First-principles data

formula; symmetry; system; theory; remark; result; expt.
As₃Ga₅Sb₂; R3m; -; HISS; -; computed smallest direct gap 0.492 eV; "GaAs0.6Sb0.4 (alloy, F-43m): band gap 0.95 eV (298 K, E0 transition; flash-evaporated films and bulk samples, optical measurement)"
WCo2Ni; P4/mmm; on the lattice of TiCo2Ni; MACE-MPA-0 (machine-learned potential); without LO-TO splitting; highest zone-center phonon frequency 250 cm⁻¹; -
CaHO₂V; P4/mmm; -; SOGGA; "not the ground state; doubtful"; "elastic constant C33 248.2 GPa; elastic constant C44 61.41 GPa; Poisson's ratio (Hill average) 0.259; longitudinal speed of sound in a polycrystal 8.341 km/s; transverse speed of sound in a polycrystal 4.761 km/s; elastic Debye temperature 731.9 K"; -
2H-Se₂W; -; -; rVV10; -; formation energy -0.46 eV per atom; formation enthalpy -185.3 kJ/mol, or -0.6402 eV/atom (298 K)
Br₂CaCl₂Rb₂; I4/mmm; -; hybrid DFT (HSE06); -; volume 36.1 Å³ per atom; -
BaAgAu2Zn; I-4m2; -; hybrid DFT (HSE06); without LO-TO splitting; highest zone-center phonon frequency 121 cm⁻¹; -
YPd2Sn; Fm-3m; -; DFT (PBEsol); without LO-TO splitting; highest zone-center phonon frequency 174 cm⁻¹; -
Ag₂HgSSe₃Sn; Cm; -; DFT (r2SCAN); -; formation energy -0.30 eV per atom; -
Cu₂NbSi₄Zr; P4mm; -; DFT (PBEsol); -; "elastic constant C33 236.6 GPa; elastic constant C44 131.0 GPa; Poisson's ratio (Hill average) 0.223; longitudinal speed of sound in a polycrystal 7.063 km/s; transverse speed of sound in a polycrystal 4.217 km/s; elastic Debye temperature 570.9 K"; -
inverse Heusler Mn₂RuSn; -; -; hybrid DFT (HSE06); without LO-TO splitting; highest zone-center phonon frequency 237 cm⁻¹; -
CdMg₂S₅Zn₂; R3m; -; DFT (r2SCAN); without LO-TO splitting; highest zone-center phonon frequency 407 cm⁻¹; -
Al₂PdZr₂; P4/mbm; -; EAM (force field); -; lowest optical phonon at the zone centre (negative if imaginary) -37.31 cm⁻¹; -
1T-HfS₂; P-3m1; -; DFT (LDA); -; computed smallest direct gap 1.633 eV; -
AgAlS₄Si; I-4; -; DFT (PBEsol); -; mean electron effective mass 0.36 electron masses; -
NiCu4; I4/m; +2.4% biaxial strain in the (001) plane, other dimensions held; DFT (PBEsol); -; "density of states within about 0.2 eV of the Fermi level 0.449 states/eV per atom; energy relative to the unstrained cell 14.29 meV/atom; mean in-plane stress, positive in tension 8.046 GPa"; -
Ru₃Zr₅; P4/mmm; same cell size and shape as Ti₅Ru₃; MACE-MPA-0 (machine-learned potential); without LO-TO splitting; highest zone-center phonon frequency 300 cm⁻¹; -
C₅MoSi₃Ti; P3m1; (0001)-plane biaxial strain: +2%; DFT (PBEsol); -; volume 11.6 Å³ per atom; -
BLu₂; Fm-3m; -; DFT (PBEsol); -; "transverse speed of sound in a polycrystal 1.840 km/s; elastic Debye temperature 228.0 K"; -
zinc-blende BP; -; (111)-plane biaxial strain: -1.2%; r2SCAN+D3(BJ); -; "energy relative to the unstrained cell 5.479 meV/atom; mean in-plane stress, positive in tension -5.969 GPa"; -
Cd₂GeSiSr; Fmm2; -; PET-OMAD-S (machine-learned potential); -; highest zone-centre vibration of the computed cell 328.1 cm⁻¹; -
β-GaTe; -; -; r2SCAN+D3(BJ); without LO-TO splitting; highest zone-center phonon frequency 288 cm⁻¹; GaTe (P63/mmc): highest zone-centre phonon 287 cm⁻¹ (by Raman spectroscopy, on a film)
O₂V; P6₃/mmc; -; rVV10; without LO-TO splitting; highest zone-center phonon frequency 715 cm⁻¹; O2V (low-temperature phase, P21/c): highest zone-centre phonon 710 cm⁻¹ (infrared-active, E perpendicular to a_m, infrared spectroscopy)
MgSnN2; I41/amd; -; DFT (PBEsol); doubtful; mean electron effective mass 0.18 electron masses; -
Cd₂O₄Sn; Pbam; (100) plane strained biaxially by +2.4%, remaining dimensions unchanged; DFT (r2SCAN); -; "energy relative to the unstrained cell 14.63 meV/atom; mean in-plane stress, positive in tension 7.235 GPa"; -
β-N₄Si₃; P6₃/m; under 3 GPa; r2SCAN+rVV10; -; computed smallest direct gap 5.224 eV; N4Si3 (cubic spinel, Fd-3m) at ambient pressure: band gap 4.8 eV (powder, soft X-ray absorption and emission spectroscopy)
GeI₆TlY; P312; -; evGW0@r2SCAN; -; computed band gap 4.12 eV; -
Sn3Ge5; P-43m; -; hybrid DFT (HSE06); -; density of states within about 0.2 eV of the Fermi level 0.036 states/eV per atom; -
CaGa₂NP₃Si; Cm; -; DFT (PBEsol); -; formation energy -0.50 eV per atom; -
thortveitite (O₇Sc₂Si₂); -; (100)-plane biaxial strain: +3%; DFT (r2SCAN); -; "lowest optical phonon at the zone centre (negative if imaginary) 141.5 cm⁻¹; mean electronic relative permittivity 3.335; long-wavelength refractive index (mean over directions) 1.826"; unstrained O7Sc2Si2 (C2/m): refractive index 1.785 (at 589 nm, middle principal value)
Cu₄HfHg; F-43m; -; DFT (PBEsol); without LO-TO splitting; highest zone-center phonon frequency 330 cm⁻¹; -
BaBiO₆Ta; P312; -; PBEsol+U; -; volume 16.5 Å³ per atom; -
double perovskite Ba₂NbO₆Sc; Fm-3m; under 4 GPa; hybrid DFT (HSE06); -; computed band gap 4.25 eV; -